Calculated properties

Task: estimate the r2SCAN result for a neutral Mg vacancy (4-fold site) in Mg3P2 (P-3m1) (30-atom cell).
Answer: avg. 1NN radial relaxation around the defect (+ outward, − inward) 0.096 Å and maximum host-atom displacement Δr_max 0.310 Å

Q: What does r2SCAN give for neutral V_{Al} (next to 8 Al, 2 Ti and 2 W) in Al6WTi (C2/m, No. 12) (24-atom supercell)?
A: The avg. 1NN radial relaxation around the defect (+ outward, − inward) is -0.021 Å and the maximum host-atom displacement Δr_max is 0.101 Å.

Q: What does PET-OMAD-S (machine-learned potential) give for In2ScY9N12 (C2/m, No. 12)?
A: The polycrystalline shear wave velocity is 4.106 km s⁻¹ and the θ_D from the mean sound velocity is 566.1 K.

Task: estimate the r2SCAN result for the (10-10) surface of InGaAlAs3 (P63mc) (10.6 Å film).
Answer: E_vac − E_VBM 5.08 eV

Task: estimate the PBEsol result for neutral V_{Mg} (site 6 of 7) in MnMg14Ca (Amm2, No. 38) (32-atom supercell).
Answer: avg. 1NN radial relaxation around the defect (+ outward, − inward) -0.026 Å and maximum host-atom displacement Δr_max 0.313 Å

Q: What does LDA give for neutral V_{O} (site 6 of 7) in InScSiGeO7 (P1, No. 1) (33-atom supercell, elemental reference states) (remark: doubtful: it includes the strain energy of another functional's geometry)?
A: The E_form is 5.87 eV.

Q: What does PBEsol give for In3Ta (P4/mmm, No. 123)?
A: The V/N is 21.2 A^3/atom.

Q: What does PBE give for AlGa2InP4 (Amm2, No. 38) (remark: doubtful: it includes the strain energy of another functional's geometry)?
A: The ΔE_mix vs. Amm2 In3AlP4 and Amm2 Ga3AlP4 is 15.65 meV/atom.

Task: estimate the PBE+U result for the (100) facet of hafnium titanate (P2_1, No. 4) (14.8 Å slab).
Answer: calculated lowest direct band-gap energy E_dir 2.574 eV

Task: estimate the LDA result for the (100) facet of lithium tantalate (Cmcm, No. 63) (9.9 Å slab) (remark: doubtful: it includes the strain energy of another functional's geometry).
Answer: surface energy γ 0.40 J m-2

Q: What does HSE06@PBE give for wurtzite CdTe (P63mc)?
A: The calculated band gap is 1.29 eV.
Experimentally, CdTe (wurtzite, P63mc) has a band gap of 1.53 eV (nanostructure, micro-photoluminescence).

Task: estimate the PBEsol result for NbTa2N3 (P-62m, No. 189).
Answer: DOS within ~0.2 eV of E_F 0.126 states/eV per atom

Q: What does r2SCAN give for N substituting for C in rock-salt NbC (Fm-3m) (3.7% N)?
A: The DOS within ~0.4 eV of E_F is 0.351 states/eV per atom.

Q: What does rVV10 give for a nanosheet of carbon (R-3m, No. 166) (4 layers thick)?
A: The vacuum work function is 4.32 eV.
When C (graphene monolayer, P63/mmc) is measured, the work function is 4.4 eV (monolayer, UPS).

Task: estimate the HSE06 result for NbTaLiNaS6 (R3, No. 146).
Answer: calculated band gap 1.98 eV

Task: estimate the r2SCAN+D3(BJ) result for a nanosheet of Mo3S4SeTe (Cm, No. 8) (2 layers thick) (remark: doubtful).
Answer: E_vac − E_VBM 4.84 eV

Q: What does PBE give for In_{Sn} in SnPbNb6 (Pm-3, No. 200) (1 out of 4) (remark: doubtful)?
A: The DOS within ~0.4 eV of E_F is 1.104 states/eV per atom.

Task: estimate the PBE result for the (11-20) facet of ZrHf3 (P-6m2, No. 187) (8.0 Å slab).
Answer: vacuum work function 3.18 eV

Q: What does PBEsol give for the (11-20) facet of AlGa3As4 (R3m, No. 160) (4.0 Å slab)?
A: The E_vac − E_VBM is 5.33 eV.

Task: estimate the PBEsol result for Ni_{Fe} (15-fold site) in hexagonal diiron phosphide (5.56% Ni doping).
Answer: cell parameter a 5.718 Å, length of lattice vector c 3.400 Å, average of the 15 shortest interatomic distances from the doping site 2.659 Å and volume change per atom -0.073 %

Q: What does HSE06@PBE give for the (10-10) facet of GaAl5As6 (P31m, No. 157) (6.1 Å slab)?
A: The E_vac − E_CBM is 4.28 eV.

Q: What does PBEsol give for neutral V_{Ti} in HfTiCN (P4/mmm, No. 123) (32-atom supercell)?
A: The avg. 1NN radial relaxation around the defect (+ outward, − inward) is 0.146 Å and the maximum host-atom displacement Δr_max is 0.155 Å.

Q: What does PBE give for the (001) facet of rock-salt titanium carbide (13.0 Å slab)?
A: The calculated band gap is 0.00 eV.

Task: estimate the LDA result for a nanosheet of 2H-WSSe (P6_3mc, No. 186) (2 layers thick) (remark: doubtful).
Answer: E_vac − E_VBM 4.62 eV